Calculated properties

According to MACE-MPA-0 (machine-learned potential), the neutral gallium vacancy (VGa) in corundum-type gallium oxide (40-atom supercell, Ga-rich conditions) has a defect formation energy of 9.04 eV.
At the optB88-vdW level, a neutral Cu-on-Al antisite in RuCuAl4 [P4/mmm] (24-atom cell, from the pure elements) (remark: doubtful: it includes the strain energy of another functional's geometry) shows a defect formation energy of 0.44 eV.
At the DFT-PBEsol level, FeCoB [Fmmm] shows a density of states within about 0.2 eV of the Fermi level of 0.816 states/eV per atom, a spin polarisation near the Fermi level of -19.40 % and a largest spin moment on one atom of 1.740 μB.
At the DFT-PBE level, a sheet of WMo2Re2S10 [Cm] (2 layers) (remark: doubtful) shows an electron affinity of 4.45 eV.
At the PBE+D3(BJ) level, titanium at the niobium position (TiNb) in NbMoS$_{4}$ [P-6m2, hexagonal] (1-in-4 replacement) shows a lattice constant a of 3.222 Å, a lattice constant c of 11.95 Å, a mean distance from the doped site to its 6 nearest neighbours of 2.423 Å and a change in volume per atom of -0.165 %.
According to PET-OMat-S+D3(BJ) (machine-learned potential), Zn$_{2}$PBr [R3m, rhombohedral] has a bulk modulus of 36 GPa.
At the LDA+U level, the neutral fluorine interstitial ($\mathrm{F_{i}}$) in cuprite (cuprous oxide) (24-site supercell) (remark: doubtful) shows a net spin moment of the cell of 0.967 μB.
At the DFT (LDA) level, a neutral Mg vacancy (site 3 of 4) in MgZnO2 [Cm] (32-atom cell) shows a calculated widest gap near the Fermi level of 1.696 eV and a calculated gap between filled and empty levels of 0.000 eV. Experimentally, MgZnO2 (alloy, P63mc) has a band gap of 4.5 eV (film).
According to DFT-PBEsol, the (100) surface of InGaSTe [Pmn21] (6.1 Å film) has an electron affinity of 4.81 eV.
At the DFT-PBE level, a beta-silicon nitride(0001) slab (4.4 Å thick film) shows an electron affinity of 4.62 eV. When Si3N4 (amorphous) is measured, the electron affinity is 2.1 eV.
At the DFT-PBE level, a rutile germanium dioxide(100) slab (6.6 Å thick film) (remark: doubtful: it includes the strain energy of another functional's geometry) shows a surface energy of 0.80 J/m².
At the DFT-PBE level, an InAlSb$_{2}$(11-20) slab [R3m, rhombohedral] (9.1 Å thick film) shows an ionization potential of 4.74 eV.
According to MACE-MPA-0 (machine-learned potential), α-tin has a volume of 35.8 Å³ per atom. As measured, Sn (Fd-3m) has a volume of 34.19 Å³/atom (diffraction).
According to DFT-PBEsol, the (110) surface of GaB2As3 [Cmc21] (16.1 Å film) has a mean distance to the nearest neighbour of 2.122 Å, a distance between the film's outermost nuclei of 14.43 Å and a shortest distance between two atoms of 2.001 Å.
At the r²SCAN+rVV10 level, Bi$_{2}$Te$_{3}$ (bismuth telluride) [R-3m, rhombohedral] (remark: doubtful: it includes the strain energy of another functional's geometry) shows an energy of formation of -0.26 eV per atom. Experimentally, Bi2Te3 (R-3m) has a formation enthalpy of -0.16 eV/atom (298 K).
According to DFT-PBEsol, a TiNbO$_{4}$(100) slab [I-4m2, tetragonal] (5.9 Å thick film) (remark: doubtful) has a surface energy of 0.81 J/m².
At the DFT-PBEsol level, an AuInSn(11-20) slab [R-3m, rhombohedral] (9.3 Å thick film) (remark: doubtful) shows a density of states within about 0.2 eV of the Fermi level of 0.335 states/eV per atom.
According to WC, C15 YIr2 [Fd-3m] (remark: doubtful: the average over energy may be far from the value at the Fermi level itself, and can even change the other way) has a density of states within about 0.4 eV of the Fermi level of 0.755 states/eV per atom.
At the PET-MAD-S 1.6 (machine-learned potential) level, indium at the germanium position ($\mathrm{In_{Ge}}$) in A15-type V$_{3}$Ge (1-in-8 replacement) shows a substitution energy of 1.93 eV.
At the DFT-PBE level, a (001) slab of HfZrO$_{4}$ (HZO) [P2$_{1}$/c, monoclinic] (10.7 Å thick film) shows an ionization potential of 6.50 eV.
According to DFT-r2SCAN, wurtzite HgS [P63mc] has a volume of 26.2 Å³ per atom. As measured, HgS (F-43m) has a volume of 25.05 Å³/atom (diffraction).
According to DFT-PBE, the neutral gallium vacancy (VGa) in AlGa$_{3}$AsP$_{3}$ [R3m, rhombohedral] (32-site supercell) (remark: doubtful: the moment doesn't fit the electron count, so bands are partly filled on this k-mesh) has a net spin moment of the cell of 1.745 μB and a largest spin moment on one atom of 0.125 μB.
At the DFT-PBEsol level, a CoCu(11-20) slab [P-6m2, hexagonal] (7.4 Å thick film) shows a net moment of 0.84 μB per atom.
According to DFT-r2SCAN, Rb$_{3}$As (rubidium arsenide) [P6$_{3}$/mmc, hexagonal] (remark: doubtful) has a density of states within about 0.4 eV of the Fermi level of 0.081 states/eV per atom.